Computed values

Ge, isolated sheet | DFT-PBEsol | electron work function 4.62 eV
PtSe2, isolated sheet, +4% uniaxial strain in its plane, at right angles to a shortest lattice vector, other dimensions held | DFT (LDA) | electron affinity χ 4.71 eV
Sc2TaNbO8 (space group P2), +1.2% uniaxial strain along [100] | DFT (LDA) (remark: doubtful) | direction-averaged hole mass m_h (harmonic mean) 2.333 mₑ
CsBiO3 (space group Pm-3m) | DFT-PBE (remark: doubtful) | DOS within ~0.2 eV of E_F 0.575 states/eV per atom
zinc-blende InSb | DFT-HSE06 (remark: doubtful: the gap is so narrow that the bands may be crossed or inverted) | computed band gap 0.10 eV; vs experiment: band gap 0.17 eV (sphalerite, 300 K, direct)
PdSe (space group Fm-3m) | DFT-PBEsol | DOS within ~0.2 eV of E_F 0.570 states/eV per atom | mean magnitude of the group velocity on the Fermi surface 9.497 10⁵ m/s | G_VRH 24.72 GPa | E_VRH 69.76 GPa | C11 253.0 GPa | C12 69.92 GPa
AsMn2SbO6 (space group R3m), +3% biaxial strain in the (0001) plane, other dimensions held | DFT-PBEsol | total magnetic moment per atom 0.80 μB per atom
MnFePtNi (space group Pmmm) | DFT-PBE | DOS within ~0.2 eV of E_F 1.070 states/eV per atom | mean magnitude of the group velocity on the Fermi surface 2.900 10⁵ m/s | near-E_F spin polarization -44.13 % | largest single-site spin moment (m_max) 3.345 μ_B | direction-averaged Drude plasma frequency 5.845 eV | orientationally averaged ρλ figure of merit 6.990 10⁻¹⁶ Ω m²
VZrRuN3 (space group P-6) | PET-OMat-S (machine-learned potential) | incompressibility 234 GPa
ordered Hf0.75Zr0.25O2 (space group Pmm2) | DFT-PBE (remark: doubtful) | CBM effective mass 0.90 mₑ
ordered Sn1.5Si3.5C (space group P3m1), at 8 GPa | DFT-PBEsol | V/N 19.1 Å³/atom
ordered Si1.5Ge0.5C (space group Cm), +1.5% biaxial strain in the (001) plane | PET-MAD-S 1.6 (machine-learned potential) | energy relative to the unstrained structure 5.096 meV per atom | average of the two in-plane principal stresses (tension taken as positive) 3.998 GPa
ordered Ge0.75Si0.25 (space group R3m), +1.2% shear strain between [0001] and [11-20] | PET-OMat-S (machine-learned potential) | energy relative to the unstrained structure 0.406 meV per atom | τ 0.493 GPa
LaMgBiSb (space group P4/nmm) | MACE-MPA-0 (machine-learned potential) | lowest q = 0 optical phonon frequency ν_opt (minus sign if imaginary) 50.19 cm^-1
BaSrZrSnO6 (space group P42/m) | rigid-ion Morse (force field) (remark: doubtful) | incompressibility 166 GPa
BN (space group F-43m), +1.5% biaxial strain in the (111) plane | DFT-PBE (remark: without LO-TO splitting) | highest optical phonon frequency at Γ 1027 cm^-1; vs experiment: unstrained BN (zinc blende (cubic), F-43m): highest zone-centre phonon 1056 cm⁻¹ (Raman scattering)